Calculated properties

Task: estimate the PET-OMat-S (machine-learned potential) result for Co6NiPdSi8 in R3.
Answer: bulk modulus 209 GPa

Task: estimate the r²SCAN result for the (11-20) TaTiCN surface in No. 160 (4.6 Å thick layer) (remark: doubtful: it includes the strain energy of another functional's geometry).
Answer: surface energy 3.29 J/m²

Q: What does GGA-PBE give for FeCrO3 in No. 148?
A: The largest spin moment on one atom is 3.763 μB.

Task: estimate the r²SCAN result for B substituting for N (site 1 of 2) in Hf4CN3 in Cmmm (8.33% B).
Answer: lattice constant a 6.451 Å, lattice constant b 9.130 Å, lattice constant c 3.226 Å, mean distance from the doped site to its 6 nearest neighbours 2.279 Å and change in volume per atom 1.260 %

Q: What does r²SCAN give for the (110) ThBaTe4 surface in No. 12 (11.4 Å thick layer)?
A: The mean distance to the nearest neighbour is 3.079 Å, the distance between the film's outermost nuclei is 10.30 Å and the shortest distance between two atoms is 2.826 Å.

Q: What does WC give for Zn4Ni3Cu in No. 139 (+1.6% biaxial strain in the (001) plane)?
A: The density of states within about 0.4 eV of the Fermi level is 0.397 states/eV per atom.

Task: estimate the r²SCAN result for Sn2Si3Ge5C10 in No. 5.
Answer: mean distance from Si to its 4 nearest neighbours 1.921 Å and mean distance from Ge to its 4 nearest neighbours 1.986 Å

Task: estimate the GGA-PBE result for the (101) TiSb2 surface in No. 140 (4.4 Å thick layer).
Answer: work function 4.50 eV

Q: What does GGA-PBEsol give for the (11-20) Cd3MgSSe3 surface in No. 160 (4.2 Å thick layer)?
A: The surface energy is 0.33 J/m².

Task: estimate the GGA-PBE result for a substitutional vanadium impurity at the W site (site 1 of 2) in ReW2TaSe8 in No. 25 (site fraction 1/4).
Answer: density of states within about 0.4 eV of the Fermi level 0.432 states/eV per atom, spin polarisation near the Fermi level 2.72 %, net spin moment of the cell 0.329 μB and largest spin moment on one atom 0.158 μB

Task: estimate the GGA-PBEsol result for Si2CGe in P-4m2.
Answer: lattice constant a 3.418 Å and lattice constant c 5.102 Å

Q: What does r²SCAN give for the (110) cubic K2SiF6 surface in No. 225 (11.4 Å thick layer)?
A: The electron affinity is 0.80 eV.

Q: What does GGA-PBEsol give for Ga2MgBe9 in No. 189?
A: The volume is 11.1 Å³ per atom.

Q: What does GGA-PBEsol give for the (11-20) ZnMgO2 surface in No. 160 (8.1 Å thick layer)?
A: The mean distance to the nearest neighbour is 1.918 Å, the distance between the film's outermost nuclei is 6.469 Å and the shortest distance between two atoms is 1.846 Å.

Q: What does PET-OMAD-S (machine-learned potential) give for the (0001) Zn3Sc surface in No. 194 (6.5 Å thick layer)?
A: The surface energy is 1.28 J/m².

Q: What does PBE+D3 give for GaInSeTe in No. 160?
A: The elastic constant C13 is 10.99 GPa, the elastic constant C33 is 35.12 GPa, the elastic constant C44 is 9.84 GPa and the Poisson's ratio (Hill average) is 0.254.

Q: What does r²SCAN give for AlBNSb in No. 156?
A: The formation energy is -0.26 eV per atom.

Task: estimate the r²SCAN result for a substitutional C impurity at the O site in Os2CsO6 in No. 141 (site fraction 1/24) (remark: doubtful: the average over energy may be far from the value at the Fermi level itself, and can even change the other way).
Answer: density of states within about 0.4 eV of the Fermi level 0.518 states/eV per atom

Task: estimate the PET-OMat-S (machine-learned potential) result for a neutral Si vacancy in Mg2Si in Fm-3m (24-atom cell, Mg-rich).
Answer: formation energy 1.34 eV

Q: What does GGA-PBE give for Al3CuPt in No. 156 (+2% biaxial strain in the (0001) plane)?
A: The lattice constant a is 4.325 Å and the lattice constant c is 5.036 Å.

Task: estimate the GGA-PBEsol result for the (11-20) Al2PAs surface in No. 160 (9.9 Å thick layer).
Answer: electron affinity 4.67 eV

Task: estimate the PBE+D3(BJ) result for Ti2ZrHf2S10 in No. 5 (remark: doubtful: the gap is so narrow that the bands may be inverted).
Answer: hole mass (harmonic mean over directions) 0.508 m_e

Task: estimate the PET-MAD-S 1.6 (machine-learned potential) result for Al2In3P5 in No. 160 (remark: without LO-TO splitting).
Answer: highest zone-center phonon frequency 447 cm⁻¹

Q: What does HSE give for the (110) AlCuTe2 surface in No. 122 (8.5 Å thick layer)?
A: The calculated band gap is 1.61 eV.
As measured, bulk AlCuTe2 (I-42d) has a band gap of 2.06 eV.

Task: estimate the TPSS result for NbVO5 in No. 10.
Answer: calculated band gap 1.15 eV

Q: What does GGA-PBE give for the (010) MoWGeSi3 surface in No. 38 (6.9 Å thick layer)?
A: The surface energy is 2.04 J/m².

Task: estimate the GGA-PBEsol result for Pd4Te3SeS4 in No. 1.
Answer: volume 20.9 Å³ per atom

Task: estimate the MACE-MPA-0 (machine-learned potential) result for M'-TaYO4 in No. 13.
Answer: formation energy -3.43 eV per atom
Experimentally, TaYO4 (P2/c) has a formation enthalpy of -2067 kJ/mol (M' monoclinic, powder, 298 K, oxide melt solution calorimetry with literature oxide enthalpies).

Task: estimate the r²SCAN result for a substitutional Au impurity at the Cd site in ZnCdSe2 in No. 160 (site fraction 1/7) (remark: doubtful: the moment doesn't fit the electron count, so bands are partly filled on this k-mesh).
Answer: net spin moment of the cell 0.888 μB and largest spin moment on one atom 0.189 μB

Q: What does GGA-PBEsol give for GaIn4P5 in No. 44 (remark: doubtful)?
A: The mean electronic relative permittivity is 11.64 and the long-wavelength refractive index (mean over directions) is 3.412.

Task: estimate the WC result for the (110) surface of LiCdPtSn in F-43m (6.9 Å film) (remark: doubtful).
Answer: density of states within about 0.2 eV of the Fermi level 0.376 states/eV per atom

Task: estimate the r²SCAN result for the (11-20) ζ-Nb4C3 surface (6.2 Å thick layer).
Answer: density of states within about 0.2 eV of the Fermi level 0.558 states/eV per atom